hexagonal intermetallic Pd₂Au₃In₃ (space group P-62m, no. 189) | PBEsol+SOC | density of states N(E) averaged over approximately E_F ± 0.2 eV 0.225 states/eV per atom
orthorhombic copper selenide Cu₂Se₃ (space group Immm, no. 71) | r2SCAN | density of states N(E) averaged over approximately E_F ± 0.2 eV 0.339 states/eV per atom
Au2GeSe3 (space group Imm2) | LDA | density of states N(E) averaged over approximately E_F ± 0.2 eV 0.307 states/eV per atom
rhombohedral intermetallic CoNi (space group R-3m, no. 166) | r2SCAN+SOC | density of states N(E) averaged over approximately E_F ± 0.2 eV 0.997 states/eV per atom | maximum local spin moment 1.864 Bohr magnetons | maximum magnitude of the site-projected orbital moment 0.069 Bohr magnetons [experiment: CoNi (alloy, Fm-3m): ordered moment = 1.8 μB (for Co, neutron diffuse scattering)]
hexagonal scandium oxide Sc₃O (space group P6₃22, no. 182), +1.5% biaxial strain in the (0001) plane | LDA | density of states N(E) averaged over approximately E_F ± 0.2 eV 1.463 states/eV per atom
cubic intermetallic Ti₆ZnGa (space group Pm-3, no. 200), +3% biaxial strain in the (001) plane | LDA | density of states N(E) averaged over approximately E_F ± 0.2 eV 0.980 states/eV per atom
W2N3 (space group P63/mmc), +3.6% uniaxial strain along [0001], other dimensions held | r2SCAN+D3(BJ) | density of states N(E) averaged over approximately E_F ± 0.2 eV 0.356 states/eV per atom | E_strain 3.492 meV/atom | σ (uniaxial, tension positive) 2.377 GPa
orthorhombic molybdenum cobalt silicide Mo₂Co₃Si₄ (space group Imm2, no. 44), +3.6% biaxial strain in the (001) plane, other dimensions held | r2SCAN | density of states N(E) averaged over approximately E_F ± 0.2 eV 0.763 states/eV per atom | direction-averaged in-plane stress σ_ip (positive for tension) 14.34 GPa